Crystal; Symmetry; Case; Method; Remark; Mean atomic volume [Å³ per atom]; measured
SnSiO4; P21; -1.6% biaxial strain in the (100) plane; MACE-MPA-0 (machine-learned potential); -; 18; -
body-centered cubic Nb; -; under 12 GPa pressure; GFN1-xTB (tight binding); -; 17; Nb (Im-3m) at ambient pressure: volume = 18.07 Å³/atom (diffraction)
LaPd₂Ga₃; P6/mmm, No. 191; -; DFT-PBEsol; -; 18; volume = 18.29 Å³/atom (diffraction)
BaCaTi₂O₆; P4mm, No. 99; -; MACE-MPA-0+D3(BJ) (machine-learned potential); -; 12; -
L10 NiFe; P4/mmm; -0.8% uniaxial strain along [001]; DFT-PBE; -; 11; unstrained NiFe (P4/mmm): volume = 11.49 Å³/atom (diffraction)
TiSi₃O₈; Cmmm, No. 65; -; r2SCAN+D3(BJ)-ATM; -; 8; -
rhombohedral BaTiO₃; R3m, No. 160; under 12 GPa pressure; CHGNet 0.3.0 (machine-learned potential); -; 12; BaTiO3 (R3m) at ambient pressure: volume = 12.85 Å³/atom (diffraction)
Cu2Al3; P-3m1; -1.6% biaxial strain in the (0001) plane; DFT-r2SCAN; -; 14; -
CuWO₄; P-1, No. 2; (010) biaxial strain, ε = +1.5%; DFT-PBE; -; 12; unstrained CuWO4 (P-1): volume = 11.10 Å³/atom (diffraction)
FeNiB; Fmmm, No. 69; +1.5% [001] uniaxial strain; MACE-MPA-0 (machine-learned potential); -; 9; -
Hf₅CN₄; R-3m, No. 166; (0001) biaxial strain, ε = -2.4%; DFT-PBEsol; -; 11; -
Pb₂HgZnS₄; Cm, No. 8; -; DFT-PBEsol; -; 25; -
AgGaS₂; P-4m2, No. 115; -; DFT-PBEsol; -; 21; AgGaS2 (I-42d): volume = 21.15 Å³/atom (diffraction)
TiO₂(B); -; -; MACE-MPA-0 (machine-learned potential); -; 12; TiO2 (P42/mnm): volume = 10.41 Å³/atom (diffraction)
B20 CoSi; P213; -; GFN1-xTB (tight binding); -; 11; -
LiAuMoCl6; R3; -; rev-vdW-DF2; -; 22; -
W₂TiGeSi₅; I4mm, No. 107; (001) biaxial strain, ε = +1%; PET-MAD-S 1.6 (machine-learned potential); -; 14; -
SiGe; P3m1, No. 156; -; Tersoff (force field); -; 21; -
Sc₂InAl₂N₅; Imm2, No. 44; Imm2 ordering, 37% unlike pairs; PW91; -; 11; -
InBPAs; P3m1; -0.8% biaxial strain in the (10-10) plane; DFT-PBEsol; -; 19; -
SrFCl; P4/nmm, No. 129; -; revPBE+D3(BJ); -; 20; volume = 19.74 Å³/atom (diffraction)
zinc-blende GaP; -; -; PET-MAD-S 1.6 (machine-learned potential); -; 20; volume = 20.24 Å³/atom (diffraction)
RbAu; Pm-3m, No. 221; -; PET-OMat-S (machine-learned potential); -; 37; volume = 34.41 Å³/atom (293 K, diffraction)
RuCuAl; F-43m, No. 216; (111) biaxial strain, ε = -3%; vdW-DF2; -; 16; -
MoC; P6₃mc, No. 186; -; SevenNet-l3i5 (machine-learned potential); doubtful: it relaxed to a cell whose proportions differ from the given one's by over 8%; 11; -
KHfPBr₂; P-6m2, No. 187; -; PW91; -; 31; -
NbTi₃Si₃Ge; Pm, No. 6; -; PET-OMAD-S (machine-learned potential); -; 15; -
PtPd₂NiSi₄; Pm, No. 6; (001) biaxial strain, ε = -0.75%; MACE-MPA-0 (machine-learned potential); -; 14; -
AlN; F-43m, No. 216; -2% [001] uniaxial strain; DFT-PBE; -; 11; unstrained AlN (P63mc): volume = 10.43 Å³/atom (diffraction)
SiWO₄; Cmmm, No. 65; -; PET-MAD-S 1.6 (machine-learned potential); -; 9; -
NaAg₄Br₅; C2/m, No. 12; (001) biaxial strain, ε = +2.4%; MACE-MPA-0 (machine-learned potential); -; 26; -
GaAl₃O₆; R3, No. 146; (0001) biaxial strain, ε = -2.4%; SevenNet-l3i5 (machine-learned potential); -; 9; -